According to r²SCAN with HSE06 band edges, F on O's site in NdBi2O4I (P4/mmm) (in the growth that favours it most) (remark: further charges may be stable) has a defect formation energy at the valence band maximum (q = +1) of -1.41 eV and a defect formation energy at the valence band maximum (q = 0) of 0.63 eV.
At the r²SCAN+rVV10 level, the (100) surface of BaSrMgAsP (Cmc21) (ending in BaSrMgAsP over BaSrMgAsP, from the bulk band edges) shows an ionisation energy of 3.82 eV.
According to r²SCAN with HSE06 band edges, interstitial H in GaAl2P3 (Cc) (in the growth that favours it most) has a defect formation energy at mid-gap of 2.09 eV.
According to r²SCAN+U, trirutile cobalt antimonate has an atomic volume of 11.3 Å3/atom. Measurements on it find a volume of 11.14 Å³/atom (diffraction).
At the r²SCAN with HSE06 band edges level, a magnesium vacancy in tilasite (CaMg(AsO4)F) (optimal growth conditions for forming the defect) shows a defect formation energy at the valence band maximum (q = -2) of 8.88 eV.
At the r²SCAN level, a neutral oxygen vacancy in monoclinic Ba3B6O11F2 (P2_1) (under O-rich growth conditions, 2a site at x = 0.18, y = 0.76, z = 0.62) shows a ΔEf without atomic relaxation of 6.98 eV and a net moment change of 0.0 μB.
According to r²SCAN, the Bi_Si–Si_Bi double antisite in cubic Bi12SiO20 (bismuth silicon oxide) (I23) (charge: 0) has an energy cost of swapping two nearby atoms of 1.86 eV.
According to r²SCAN with HSE06 band edges, a substitutional magnesium impurity at the scandium site in orthorhombic Ba3Sc(CO3)F7 (Cmcm) has a zero-phonon line for electron capture in charge state 0 of 5.73 eV, a reorganization energy for electron capture by the q = 0 defect of 1.22 eV, a mean phonon energy Eph for capture of an electron by the 0 charge state of 81 meV, a Huang–Rhys factor (lower bound) for electron capture in the 0 charge state of 15.2, a classical barrier height Eb for radiationless electron capture at defect charge 0 of 4.14 eV and a peak photon energy emitted if electron capture by the 0 charge state is radiative of 4.50 eV.
At the HSE level, the triclinic C8H9CoNO6(1 0 0) surface (P-1) (outermost layer H (out of CH), subsurface O, H, H, O, H, HN, O, CoH, C (out of CH) and HO, from the bulk band edges) shows an ionisation energy of 5.84 eV.
According to HSE, a silver vacancy in chalcopyrite silver indium sulfide has a (0/1-) level relative to the valence band maximum of 0.08 eV and a (0/1-) level's depth below the conduction band minimum of 1.45 eV.
At the r²SCAN level, the Bi_Sc–Sc_Bi double antisite in monoclinic Ca2BiScO6 (P2_1/c) (charge: 0) shows an energy cost of swapping two nearby atoms of 0.99 eV.
According to HSE, the trigonal BiTiTaO6(10-12) surface (P-31c) (outermost layer 2 O, subsurface 2 O and TiTa, from the bulk band edges) has an EA of 3.69 eV.
At the HSE level, the (1 2 -1) surface of monoclinic PdS2O7 (palladium(II) disulfate) (P2_1/c) (outermost layer a half-occupied layer of O, subsurface 2 O, a half-occupied layer of O and SO2, from the bulk band edges) shows an ionisation energy of 8.94 eV.
According to HSE, a statistically disordered mixed crystal of HfxSn1−xO2 (x = 0.875) (P2_1/c) has a bandgap calculated with spin–orbit coupling (SOC) of 5.20 eV.
At the r²SCAN level, orthorhombic Zn2NiO4 (Imma) shows an atomic volume of 10.1 Å3/atom.
At the HSE level, a substitutional nitrogen impurity at the tellurium site paired with a substitutional phosphorus impurity at the tellurium site in zinc-blende ZnTe (remark: the host may rearrange around N_Te–P_Te(+2); shallow levels aren't counted) shows a maximum stable defect charge q of 2 e.